r²SCAN+U gives Mg<sub>7</sub>ZnNi<sub>16</sub>O<sub>32</sub> (I-42m) a total magnetic moment per atom of 0.29 μB per atom.
r²SCAN predicts that Hg<sub>8</sub>Cd<sub>7</sub>PtO<sub>16</sub> (C2/m) has a bulk elastic modulus of 60 GPa.
r²SCAN+rVV10, without spin-orbit coupling, over all directions gives BN (P63/mmc) an effective mass of electrons of 0.50 mₑ.
r²SCAN gives an isolated Se solute atom in Hf<sub>2</sub>TiC<sub>3</sub> (P-3m1) an enthalpy of solution of Se substituting for C of -0.27 eV, a C-site substitutional solution enthalpy of Se at solute saturation of 1.62 eV and a change in supercell volume on replacing one carbon atom with selenium of 14.0 Å3.
r²SCAN+rVV10 predicts that TiZn<sub>4</sub> (I4/m) (no spin) has an atomic volume of 14.5 Å³ per atom.
r²SCAN gives the (10-14) surface of CaSc<sub>2</sub>O (R-3m) a work function Φ of 3.09 eV.
r²SCAN gives Rh2O3(II)-type Al<sub>2</sub>O<sub>3</sub> an atomic volume of 8.3 Å³ per atom. Measurements on Al2O3 (R-3c) find a volume of 8.49 Å³/atom (diffraction).
r²SCAN, against HSE06's band edges gives a germanium atom occupying an arsenic lattice site (GeAs) in MgZnSi<sub>2</sub>As<sub>4</sub> (I-4) a donor transition level below the conduction band minimum of 1.71 eV, a min(E<sub>T</sub> − E<sub>V</sub>, E<sub>C</sub> − E<sub>T</sub>) for the deepest defect level of 0.69 eV, an acceptor charge transition level referenced to the VBM of 0.69 eV, a classical energy barrier to non-radiative capture at the defect of 0.95 eV and an acceptor PL peak energy of 0.90 eV.
HSE06 gives DyZnPO (R-3m) (remark: 4f moments left out) a total magnetic moment per atom of 0.00 μB per atom.
r²SCAN gives Sr<sub>8</sub>Hg<sub>7</sub>BeS<sub>16</sub> (P-1) a total magnetic moment per atom of 0.00 μB per atom.
Boltzmann equation in the hybrid HSE06 predicts that ZrPdSn (F-43m) (temperature: 300) has an orientationally averaged κ<sub>ph</sub> at T = 300 K from the BTE with HSE06 force constants of 16.22 W m-1 K-1, a lattice thermal conductivity along the least conductive direction at 300 K (BTE, HSE06) of 16.22 W m-1 K-1, a max-to-min anisotropy ratio of the phonon thermal conductivity at 300 K from HSE06 BTE calculations of 1.00, a mean ratio of phonon linewidth to phonon frequency at 300 K from the Boltzmann equation with HSE06 force constants of 0.37 % and a HSE06 BTE fraction of phonon thermal conductivity arising from intermode tunneling at 300 K of 0.36 %.
the study of adsorption in BEEF-vdW (on RPBE's structures) gives the (11-20) surface of Zr<sub>2</sub>Mo<sub>3</sub>Ir (P6<sub>3</sub>/mmc) a σ<sub>BEEF</sub>-vdW(ΔE<sub>ads</sub>(H)) of 0.07 eV.